Computed values

| Formula | Space group | System | observed | Theory | Remark | Volume per atom [Å³/atom] |
|---|---|---|---|---|---|---|
| HgZn3STe3 | R3m | +0.75% biaxial strain in the (0001) plane | - | MS-B86bl | - | 28.4 |
| Sc$_4$SiGeO$_{10}$ | I$\bar{4}$m2, No. 119 | - | - | PET-OMat-S+D3(BJ) (machine-learned potential) | - | 12.9 |
| TaCo2Al | Fm-3m | +2% biaxial strain in the (110) plane | - | OFR2 | - | 13.1 |
| nickel germanide | Pm$\bar{3}$m, No. 221 | - | NiGe (Pnma): volume 13.40 Å³/atom (diffraction) | r2SCAN | - | 12.7 |
| WAs | I4$_1$md, No. 109 | - | - | rev-vdW-DF2 | - | 16.5 |
| Ag$_2$GeTe$_3$ | Cmc2$_1$, No. 36 | - | - | PBEsol | - | 30.3 |
| dititanium oxide | P4$_2$/mnm, No. 136 | - | - | HISS | - | 11.9 |
| C$_3$H$_3$BrN$_2$O$_3$ | P2$_1$/m, No. 11 | pressurized to 2 GPa | - | r2SCAN+D3(BJ) | - | 10.4 |
| Hf2CrAg | P4/mmm | - | - | r2SCAN | - | 17.9 |
| Mg$_6$Zr$_3$Sc$_5$ | Amm2, No. 38 | Amm2-type order, 25% pairs of dissimilar atoms | - | r2SCAN | - | 23.4 |
| SrSc$_2$FeO$_6$ | R$\bar{3}$, No. 148 | - | - | HSE06 | - | 12.5 |
| AlB2-type PuB2 | P6/mmm | +2% uniaxial strain along [0001] | unstrained PuB2 (P6/mmm): volume 11.38 Å³/atom (diffraction) | LDA | not the ground state | 10.7 |